First-principles data

Compound	Space group	System	Theory	Remark	Result	experiment
γ-iron	-	-	PBE	not the ground state	magnetization M 1.11 μ_B/atom	Fe (fcc, Fm-3m): saturation moment per atom 2.5 μB (film, metastable fcc, epitaxial, high-spin, lattice constant 3.65 A)
WCo3PtPd3	P-4m2	-	PBEsol	-	crystallographic density Dx 13.85 g/cc; mean nearest-neighbour distance 2.580 Å; unit cell dimension a 3.733 Å; lattice constant c 7.526 Å; Pd-site bond length averaged over the 12 nearest neighbours 2.667 Å	-
NbMoCN	P3m1, trigonal	-	PET-MAD-S 1.6 (machine-learned potential)	without LO-TO splitting	top zone-centre optical mode 694 cm^-1	-
Sb4S3Te3	C2/m	+0.75% biaxial strain in the (100) plane	PBE+D3(BJ)	-	strain energy 0.727 meV atom⁻¹; ⟨σ∥⟩ (tension positive) 0.568 GPa	-
CoAg2Cu2	R3m, rhombohedral	(0001) plane strained biaxially by +0.5%	PBEsol	-	magnetization M 0.32 μ_B/atom	-
HfZrSe4	P-3m1	-	PBE+D3(BJ)	without LO-TO splitting	top zone-centre optical mode 258 cm^-1	-
quartz (silica)	P3221, trigonal	(0001) plane strained biaxially by +2%	non-SCC DFTB (tight binding)	-	volume per atom 12.8 Å^3/atom	unstrained SiO2 (P3221): volume 12.56 Å³/atom (diffraction)
ordered Ge0.5Si2.5N4	Pm, monoclinic	+1.6% (001) biaxial strain, out-of-plane dimension fixed	PBEsol	doubtful	strain energy 9.121 meV atom⁻¹	-
ScVI6	P-31m	-	vdW-DF-cx	-	DOS within ~0.2 eV of EF 0.761 states/eV per atom; spin polarization P close to the Fermi level 99.61 %; largest local magnetic moment (spin contribution) 1.978 μB	-
tin disulfide	P63/mmc, hexagonal	-	optB88-vdW	-	volume per atom 23.0 Å^3/atom	-
stannite Cu2MnSnSe4	I-42m	-	PBEsol	-	DOS within ~0.2 eV of EF 0.210 states/eV per atom; spin polarization P close to the Fermi level 9.67 %; largest local magnetic moment (spin contribution) 4.006 μB	-
ScAlN2	P3m1	-	PET-MAD-S 1.6 (machine-learned potential)	-	min. optical phonon freq. at Γ (imag. as negative) 111.4 cm^-1	-
RuCoPtSi6	P3m1, trigonal	-	PBEsol	-	crystallographic density Dx 6.730 g/cc; mean nearest-neighbour distance 2.345 Å; unit cell dimension a 3.867 Å; lattice constant c 9.977 Å; Pt-site bond length averaged over the 8 nearest neighbours 2.487 Å	-
AgBiCl4	-	isolated sheet	HSEsol	-	calculated band gap 2.89 eV	-
HfSiO4	Cmmm	-	PBEsol	-	calculated lowest direct bandgap 1.795 eV	-
Sn2HfRuO6	Fm-3m, cubic	-	PBEsol	-	crystallographic density Dx 7.945 g/cc; mean nearest-neighbour distance 2.134 Å; unit cell dimension a 8.002 Å; Sn-site bond length averaged over the 12 nearest neighbours 2.830 Å	-
Ag3Cu3N2	P-4m2	-1.5% uniaxial strain along [110]	PET-OMat-S (machine-learned potential)	-	volume per atom 17.0 Å^3/atom	-
SnSi2O6	C222, orthorhombic	-	PBEsol	doubtful	directionally averaged hole effective mass (harmonic mean) 1.913 m_0	-
MgAl2	Fd-3m, cubic	(001) plane strained biaxially by -0.75%	PBEsol	-	min. optical phonon freq. at Γ (imag. as negative) 113.2 cm^-1	-
scandium aluminate perovskite	-	(010) plane strained biaxially by +1.5%	PBEsol	-	unit cell dimension a 5.304 Å; unit cell dimension b 7.113 Å; lattice constant c 4.999 Å; crystallographic density Dx 4.224 g/cc; mean nearest-neighbour distance 1.936 Å; shortest O–neighbor distance in the first coordination shell 1.895 Å	ScAlO3 (Pnma): a = 5.232, b = 7.204, c = 4.937 Å (diffraction, on the paper's own axes); unstrained ScAlO3 (perovskite, Pnma): density 4.28 g/cm³
orthorhombic Ni3Sb	-	-	AM05	-	DOS within ~0.2 eV of EF 0.722 states/eV per atom	-
germanium diselenide	Ibam, orthorhombic	in the unit cell of SiSe2	HSE06@PBE	-	calculated band gap 1.61 eV	unstrained GeSe2 (amorphous): optical gap 2.1 eV (298 K)
magnesium molybdate	I41/amd, tetragonal	-	PBEsol	-	me* 1.53 m_0	-
InGa3Al2As6	P3m1, trigonal	(11-20) plane strained biaxially by -0.5%	r²SCAN	-	εzz (z normal to the (11-20) plane) 0.303 %	-